{"compound": "MgC2", "space_group": "P42/mnm", "method": "r2SCAN meta-GGA", "volume [A^3/atom]": 12.7}
{"compound": "MoO48Pb15Zr16", "space_group": "P1, #1", "method": "HSE06 hybrid DFT", "calculated VBM–CBM gap [eV]": 1.92}
{"compound": "GaMg2N4Sb", "space_group": "Pmn21, #31", "method": "r2SCAN meta-GGA", "net magnetization [Bohr magnetons per atom]": 0.00}
{"compound": "BaMg2Pt", "space_group": "Cmcm, #63", "method": "r2SCAN+rVV10", "volume [A^3/atom]": 26.4}
{"compound": "CuGe3Sr", "space_group": "I4mm, #107", "method": "r2SCAN+rVV10", "net magnetization [Bohr magnetons per atom]": 0.00}
{"compound": "Ag2S (silver sulfide)", "space_group": "Cmcm, #63", "method": "r2SCAN+rVV10", "calculated VBM–CBM gap [eV]": 1.06, "experimental value": "Ag2S (P21/c): band gap 1.0 eV (300 K)"}
{"compound": "Pt2Ge3", "space_group": "Pnma", "system": "(410) surface", "method": "r2SCAN meta-GGA", "work function [eV]": 4.76}
{"compound": "FeO24P6Ti2YZn2", "space_group": "R3, #146", "method": "r2SCAN+U", "volume [A^3/atom]": 12.5}
{"compound": "Ba16O48RuTi12Zr3", "space_group": "P1, #1", "method": "HSEsol", "volume [A^3/atom]": 12.8}
{"compound": "Cs2P2Sn", "space_group": "Ibam, #72", "method": "HSE06 hybrid DFT", "formation enthalpy [eV per atom]": -0.43}
{"compound": "Hf2VAl3", "space_group": "R-3m", "method": "r2SCAN meta-GGA", "degree of elongation of the equilibrium particle shape": 1.08, "flatness of the crystal's equilibrium form": 1, "weighted surface energy γ̄ (Wulff shape) [J/m2]": 2.08, "5 nm particle formation energy [eV per atom]": -0.209, "degree of sphericity of the equilibrium crystal habit": 0.97}
{"compound": "NbTi2Zn", "space_group": "I4/mmm, #139", "method": "r2SCAN meta-GGA", "shear modulus [GPa]": 52, "E [GPa]": 136}
{"compound": "cubic Laves phase Ir2Nd", "method": "DFT (PBEsol)", "volume [A^3/atom]": 18.3, "experimental value": "volume 18.33 Å³/atom (diffraction)"}
{"compound": "Gd2OsAg", "space_group": "Fm-3m", "method": "r2SCAN meta-GGA", "volume [A^3/atom]": 21.8}
{"compound": "Mn2Co", "space_group": "I41/amd", "system": "no spin", "method": "r2SCAN meta-GGA", "density [g/cm^3]": 9.15, "cohesive energy per atom [eV per atom]": 3.26, "N(EF) [per eV per atom]": 1.493}
{"compound": "InF3 (indium fluoride)", "space_group": "R-3c, #167", "system": "(02-21)-oriented surface", "method": "r2SCAN meta-GGA", "surface energy per unit area [J/m2]": 0.78}